Calculated properties

PET-OMat-S (machine-learned potential) predicts that orthorhombic NbO4V [#65] has a cell volume per atom of 11.6 Å^3/atom.
DFT-PBEsol gives tetragonal Al2GaInN4 [#111] (remark: without LO-TO splitting) a top zone-centre optical mode of 667 1/cm.
PBE+U gives SrYV2O6 [Pmn21] a lattice parameter a of 7.809 Å, a unit-cell edge length b of 5.559 Å and a unit-cell parameter c of 5.457 Å.
GFN1-xTB (tight binding) gives monoclinic Al4P3Sb [#8] (on the lattice of Ga4P3Sb) a lowest optical phonon frequency at Γ (imaginary shown as negative) of 56.24 1/cm.
PW91 gives tetragonal Si5Ta3 [#123] a DOS near EF (about ±0.2 eV) of 0.782 states/eV per atom.
DFT-r2SCAN predicts that rhombohedral CSi7 [#160] (remark: without LO-TO splitting) has a top zone-centre optical mode of 738 1/cm.
DFT-PBEsol gives Rb2PtC2 [P-3m1] (remark: doubtful) a hole effective mass (harmonic mean over directions) of 0.395 mₑ.
PBEsol+SOC predicts that trigonal Mo2Nb [#164] (+2.4% biaxial strain in the (0001) plane) (remark: doubtful) has an average Fermi velocity of 7.107 10⁵ m/s.
MACE-MPA-0 (machine-learned potential) predicts that orthorhombic TiW [#65] (-3% biaxial strain in the (001) plane) (remark: without LO-TO splitting) has a top zone-centre optical mode of 249 1/cm.
PBE+D3(BJ) predicts that ZrSn4S8Se2 [P3m1] (+1% biaxial strain in the (0001) plane) has an out-of-plane strain ε⊥ for the (0001) orientation of -0.811 %.
DFT-PBEsol predicts that monoclinic IrTe2 [#12] (+2% biaxial strain in the (001) plane) has a theoretical E_gap of 0.00 eV. Experiment gives unstrained IrTe2 (C2/m) a band gap of 0 eV (a metal, no gap).
DFT-PBEsol gives monoclinic Ir2S7Sr3 [#12] a DOS near EF (about ±0.4 eV) of 0.494 states/eV per atom.
DFT-r2SCAN predicts that trigonal O4SiTi [#164] (on the lattice of GeSiO4) has a theoretical minimum vertical band gap of 4.309 eV.
DFT-r2SCAN gives h-BN [#194] (-0.75% biaxial strain in the (0001) plane) a theoretical minimum vertical band gap of 4.250 eV. Experimentally, BN (hexagonal (layered), P63/mmc) has a smallest direct gap of 6.42 eV (film, 300 K, photocurrent excitation spectroscopy).
DFT-PBE gives baddeleyite (O2Zr) a cell volume per atom of 12.0 Å^3/atom. Experiment gives it a volume of 11.72 Å³/atom (diffraction).
DFT-PBEsol predicts that Ni [Fm-3m] has a mass per unit volume of 9.379 g/cm^3, an average nearest-neighbor distance of 2.449 Å, a lattice parameter a of 3.464 Å and an average distance from the Ni site to its 12 nearest neighbors of 2.449 Å. As measured, it has a density of 8.9 g/cm³ (fcc, 298 K) and a = 3.52 Å.
PBE+D3 predicts that monoclinic AlB2GaN4 [#8] (+2.4% biaxial strain in the (001) plane) has an electron band mass of 0.57 mₑ.
PET-MAD-S 1.6 (machine-learned potential) gives tetragonal CsCuN2Sn [#115] (remark: without LO-TO splitting) a top zone-centre optical mode of 416 1/cm.
DFT-r2SCAN gives rhombohedral Li2O6TaV [#148] (on the lattice of Li2TaPO6) a theoretical E_gap of 1.75 eV.
DFT-PBE gives orthorhombic In2N5Sc2Y [#44] (+1% uniaxial strain along [100], other dimensions held) an E(ε) − E(0) of 1.302 meV per atom and a uniaxial stress (tension positive) of 3.338 GPa.
DFT-PBEsol gives Zr3TaC4 [Pm-3m] a cell volume per atom of 12.2 Å^3/atom.
DFT-PBE predicts that orthorhombic C3Ta2V [#71] (-1.2% biaxial strain in the (100) plane) has a DOS near EF (about ±0.2 eV) of 0.420 states/eV per atom.
DFT-PBE gives Mg2Zn2SeTe3 [Pmm2] (+5.4% shear strain between [001] and [010]) (remark: without LO-TO splitting) a top zone-centre optical mode of 276 1/cm.
PET-MAD-S 1.6 (machine-learned potential) gives monoclinic N5Nb4Ta [#8] a bulk modulus B of 265 GPa.